First-principles data

Within r2SCAN, LaCoGe3 [I4mm] is found to have a formation enthalpy of -0.57 eV/atom.

Within r2SCAN, Zr2VRe3 [R-3m] (wavelength: 633, thickness: 10) is found to have a lowest principal plasma energy of 4.32 eV, a reflectance at 633 nm of 62 %, a plasmonic quality factor −ε1/ε2 at 633 nm of 0.00, a CIE 1976 lightness (L*) of 83, a CIELAB a* of -1 and a CIE b* of 1.

SrCd2In [P4/mmm] (wavelength: 532, thickness: 10) was studied in PBEsol, where its lowest principal plasma energy equals 6.06 eV, its reflectance at 532 nm equals 78 %, its plasmonic quality factor −ε1/ε2 at 532 nm equals 1.83, its CIE 1976 lightness (L*) equals 91, its CIELAB a* equals 0.00 and its CIE b* equals 4.

Within HSE06, of the electrons alone, at long wavelengths, zincospiroffite (Zn2Te3O8) is found to have a double refraction of 0.235 and a refr. index of 1.925.

Within r²SCAN, of the electrons alone, Cu2AlRhO4 [C2/m] is found to have a refr. index of 2.660 and a double refraction of 0.271.

Pb2HgO2F2 [C2/m] was studied in r²SCAN+rVV10, where its volumetric mass density equals 8.83 g/cm^3, its signed distance to the hull of all other phases (positive above) equals 40 meV atom⁻¹ and its atomisation energy per atom equals 3.62 eV/atom.

phenakite (beryllium orthosilicate) (temperature: 300, bands: hse06, carriers: holes, doping: 19) was studied in derived from HSE06 and from r²SCAN's bands fitted to HSE06's (with spin-orbit coupling), where its computed band gap including spin-orbit coupling equals 7.89 eV. Experiment gives it a band gap of 8.5 eV (single crystal, 300 K, estimate from VUV reflection and luminescence excitation spectra).

HgVO3 [P21/c] was studied in G0W0 from r²SCAN, where its lowest direct r2SCAN+G0W0 bandgap equals 3.60 eV and its r2SCAN-based G0W0 direct–fundamental gap difference equals 0.30 eV.

Within HSE06, Li2TiN2 [I-42d] is found to have a computed Eg^dir of 4.02 eV.

Within r²SCAN+rVV10, IrBrCl2 [C2/m] is found to have a magnetic moment per atom of 0.00 μB per atom.

molybdenum tetraphosphide [C2/c] was studied in r2SCAN, where its atomic volume equals 16.3 Å³ per atom.

Within r2SCAN, InTiNbO6 [P42nm] (remark: without LO-TO splitting) is found to have a top zone-centre optical mode of 820 cm⁻¹.

Within PBEsol, YbCu2Ge2 [I4/mmm] is found to have a ρ(300 K) of 9.8 μΩ·cm. In the lab, it shows a resistivity of 20 μΩ cm (polycrystal, 295 K).

Within r2SCAN, thallium hexafluorogermanate [Fm-3m] is found to have a formation enthalpy of -2.46 eV/atom.

Within r2SCAN, Sn6As2P3S [Cmmm] is found to have a volumetric mass density of 6.03 g/cm^3, a signed distance to the hull of all other phases (positive above) of 61 meV atom⁻¹ and a N(EF) of 0.36 per eV per atom.

Within r2SCAN, Y3InN [Pm-3m] is found to have a volumetric mass density of 5.90 g/cm^3, a signed distance to the hull of all other phases (positive above) of -98 meV atom⁻¹, an atomisation energy per atom of 5.09 eV/atom and a N(EF) of 0.40 per eV per atom.

AgGe2As3 [Cmc21] was studied in r²SCAN+D4, where its magnetic moment per atom equals 0.00 μB per atom.

Within r2SCAN, ordered Na0.2Li0.8 [I4/m] is found to have a formation enthalpy of 0.03 eV/atom.

AlSnF5 [C2/c] was studied in r2SCAN, where its volumetric mass density equals 4.27 g/cm^3, its signed distance to the hull of all other phases (positive above) equals 40 meV atom⁻¹ and its atomisation energy per atom equals 4.81 eV/atom.

Within PBEsol, Reuss's bound at 300 K, NbOsSn [F-43m] is found to have a PBEsol Reuss bulk modulus KR at 300 K of 178 GPa.

Within r²SCANh, Ge2BiP3 [Pnma] is found to have an atomic volume of 24.7 Å³ per atom.

Within r2SCAN, CeIr [Cmcm] is found to have a lowest principal resistivity ρ_min at 300 K (phonon scattering only) of 14.65 μΩ·cm, a ratio of the largest to the smallest principal resistivity of 1.49, an electrical resistivity due to phonon scattering at 77 K, calculated with Ziman's formula and the r2SCAN functional of 3.57 μΩ·cm, a phonon-limited temperature coefficient of resistivity α (r2SCAN, 300 K) of 0.34 % per K, a Drude mean free time of electrons at 300 K from the r2SCAN functional of 19.2 fs and a plasma energy ħω_p (r2SCAN) of 3.87 eV.

Within r²SCAN+rVV10, CuAuI2 [I-42d] is found to have a volumetric mass density of 7.22 g/cm^3, a signed distance to the hull of all other phases (positive above) of 134 meV atom⁻¹ and an atomisation energy per atom of 2.72 eV/atom.

Within r2SCAN, Li3BiBr6 [R3] is found to have a formation enthalpy of -1.36 eV/atom.

Within r²SCAN+U, NiFeF6 [P-1] is found to have a formation enthalpy of -2.22 eV/atom.

Within r2SCAN, LuBi2O4Cl [P4/mmm] is found to have an atomic volume of 16.5 Å³ per atom. Experiment gives it a volume of 16.18 Å³/atom (diffraction).

PbZrSn5F16 [Cc] was studied in r²SCAN+rVV10, where its atomic volume equals 16.9 Å³ per atom.

Within r²SCAN, for the best-conducting or the mean polarisation, NaSb [P4/mmm] (wavelength: 288, thickness: 10) is found to have a ħω_p of the lowest plasmon (most conductive polarisation or polarisation average) of 3.67 eV.

Li3Co2Ge2 [R-3m] was studied in r2SCAN, where its volumetric mass density equals 5.28 g/cm^3, its signed distance to the hull of all other phases (positive above) equals 26 meV atom⁻¹, its atomisation energy per atom equals 3.37 eV/atom and its N(EF) equals 0.35 per eV per atom.

wolframite-type magnesium wolframate was studied in HSE06, where its computed bandgap equals 4.88 eV. Experiment gives it a band gap of 4.06 eV (wolframite, monoclinic).

Si2B3P3 [R3m] was studied in r2SCAN, where its volumetric mass density equals 2.78 g/cm^3 and its signed distance to the hull of all other phases (positive above) equals 164 meV atom⁻¹.

LiBi2 [P4/mmm] was studied in r2SCAN, where its computed bandgap equals 0.00 eV.